First-principles data

## rhombohedral MgRh2Sn4 (R-3m, No. 166)
PBEsol results
ΔH_f: -0.39 eV atom⁻¹

## GaAl4N5 (R3m)
HSE06 results
ΔH_f: -1.29 eV atom⁻¹

## hexagonal Ge4Te3Se (P63mc, No. 186)
r2SCAN+rVV10 results
ΔH_f: -0.10 eV atom⁻¹

## orthorhombic Cs4SeCl2 (Cmmm, No. 65)
r2SCAN+rVV10 results
ΔH_f: -1.78 eV atom⁻¹

## triclinic CuPtF4 (P-1, No. 2)
r2SCAN+U results
ΔH_f: -1.48 eV atom⁻¹

## monoclinic BiInS3 (P21/m, No. 11)
r2SCAN+rVV10 results
ΔH_f: -0.59 eV atom⁻¹

## rhombohedral WB6C6N6 (R-3, No. 148)
r2SCAN results
ΔH_f: -0.52 eV atom⁻¹

## orthorhombic tungsten monoboride (WB) (Cmcm, No. 63)
PBEsol results
ΔH_f: -0.35 eV atom⁻¹
expt.: WB (I41/amd): formation enthalpy -17 kcal/mol (298 K)

## cubic Ag3Sn3Ge2As6 (I-43m, No. 217)
HSEsol results
ΔH_f: -0.03 eV atom⁻¹

## orthorhombic RbZn2Sb2 (Pnma, No. 62)
r2SCAN results
ΔH_f: -0.31 eV atom⁻¹

## hexagonal Bi2Ge2Te5 (P-3m1)
rev-vdW-DF2 results
ΔH_f: -0.16 eV atom⁻¹
expt.: formation enthalpy -0.2418 eV/atom (powder, 298 K, EMF of concentration cells)

## tetragonal Cs2CaSnCl6 (P4, No. 75)
r2SCAN+rVV10 results
ΔH_f: -2.18 eV atom⁻¹

## beta-thorium disilicide
r2SCAN results
ΔH_f: -0.63 eV atom⁻¹
expt.: formation enthalpy -174.1 kJ/mol, or -0.6015 eV/atom (hexagonal, 298 K)

## rhombohedral CsKSb (R-3m, No. 166)
r2SCAN results
ΔH_f: -0.54 eV atom⁻¹

## Sc4TaNb3O16 (Pmm2)
PBEsol results
ΔH_f: -3.15 eV atom⁻¹

## TlLaIn4I8 (I-4)
r2SCAN+rVV10 results
ΔH_f: -0.88 eV atom⁻¹

## monoclinic Cu11Zn3GeS15 (Cm, No. 8)
r2SCAN results
ΔH_f: -0.44 eV atom⁻¹

## tetragonal Sm2IrO6 (I41/a, No. 88)
r2SCAN results
ΔH_f: -2.39 eV atom⁻¹

## MgMo6O12 (R-3)
r2SCAN results
ΔH_f: -2.04 eV atom⁻¹

## rhombohedral Ac3Pd4 (R-3, No. 148)
r2SCAN results
ΔH_f: -0.82 eV atom⁻¹

## hexagonal TaNiGa (P63/mmc, No. 194)
r2SCAN results
ΔH_f: -0.32 eV atom⁻¹

## hexagonal Ti5Si3C (P63/mcm, No. 193)
r2SCAN results
ΔH_f: -0.87 eV atom⁻¹

## tetragonal MnNiAl2 (P4/mmm, No. 123)
r2SCAN results
ΔH_f: -0.49 eV atom⁻¹

## orthorhombic Pd7AuGe (Imm2, No. 44)
PBEsol results
ΔH_f: -0.20 eV atom⁻¹

## tetragonal AgMg2AlTe4 (I-4, No. 82)
r2SCAN+rVV10 results
ΔH_f: -0.70 eV atom⁻¹

## monoclinic TlAsO3 (P21/c, No. 14)
r2SCAN results
ΔH_f: -1.21 eV atom⁻¹

## orthorhombic NaMgScTeSe2 (Imm2, No. 44)
r2SCAN results
ΔH_f: -1.49 eV atom⁻¹

## trigonal Ga3AlAs4 (P3m1, No. 156)
r2SCAN+rVV10 results
ΔH_f: -0.47 eV atom⁻¹

## YBeSi2 (Cmcm)
r2SCAN+rVV10 results
ΔH_f: -0.43 eV atom⁻¹

## W2Si3O12 (C2/c)
r2SCAN results
ΔH_f: -2.65 eV atom⁻¹

## cubic CsRbTlAsTe3 (P213, No. 198)
r2SCAN+rVV10 results
ΔH_f: -0.69 eV atom⁻¹

## hexagonal Co2NiBe6 (P-62m, No. 189)
r2SCAN results
ΔH_f: -0.09 eV atom⁻¹